Simulation summary

* W4S3Se2Te3 (Pm), +1.5% biaxial strain in the (001) plane: r2SCAN+rVV10 lattice parameter a 6.065 angstrom, b lattice parameter 3.357 angstrom, unit-cell parameter c 13.82 angstrom, crystallographic density D_x 8.098 g/cm^3, avg. NN distance r_NN 2.547 angstrom, min. Se–1NN distance 2.509 angstrom
* cubic diamond (carbon), (001) biaxial strain, ε = -1.5%: PBE+D4 static relative permittivity 5.8; vs experiment: unstrained C (diamond, Fd-3m): static permittivity 5.7 (CVD)
* TaSi2C3 (P3m1): PET-MAD-S 1.6 (machine-learned potential) incompressibility 209 GPa
* tetragonal barium metatitanate, under 4 GPa: GGA-PBEsol calculated energy band gap 1.85 eV; vs experiment: BaTiO3 (tetragonal, P4mm) at ambient pressure: band gap 3.2 eV (approximate)
* SnGeSe2 (Pmc21): HSE06@PBE calculated minimum direct band gap 1.429 eV
* In4ZnCdO8 (F-43m), (110) biaxial strain, ε = -1%: GGA-PBEsol crystallographic density D_x 6.921 g/cm^3, avg. NN distance r_NN 2.112 angstrom, min. Zn–1NN distance 2.040 angstrom, longest center-to-vertex distance in the Zn coordination polyhedron 2.059 angstrom, strain component in the direction normal to (110) 1.023 %
* LiC (Fm-3m): r2SCAN+D3(BJ) cell volume per atom 9.4 Å³ per atom; vs experiment: LiC (Immm): volume 11.99 Å³/atom (diffraction)
* Hg7SeSTe5 (Cm), +0.75% biaxial strain in the (001) plane: DFT-LDA longest center-to-vertex distance in the Te coordination polyhedron 2.813 angstrom, strain component in the direction normal to (001) -0.703 %
* InGa3S4 (P3m1), on the lattice of InGa3Se4: HSE06@PBE calculated energy band gap 1.34 eV
* zinc metasilicate (Cm): GGA-PBEsol min. NN distance for Zn 1.823 angstrom
* InGaAl8As10 (Cm): PET-OMat-S (machine-learned potential) (remark: without LO-TO splitting) highest-frequency Γ mode without LO–TO splitting 370 cm-1
* Al3As2Sb (P3m1), +1.5% strain along [0001], no Poisson relaxation: HSE06@PBE calculated minimum direct band gap 1.268 eV
* NbTaN2 (P3m1), under 2.5 GPa: r²SCAN ΔV/V_0 -1.031 %
* Ca2GdBiO6 (Fm-3m): PBE+U heat of formation -2.56 eV atom⁻¹
* rutile ZnF2 (P42/mnm), +2.25% shear strain between [001] and [100]: r²SCAN calculated energy band gap 4.28 eV; vs experiment: unstrained ZnF2 (P42/mnm): band gap 7.0 eV
* Al3Ga3As5Sb (P3m1): GGA-PBE cell volume per atom 24.7 Å³ per atom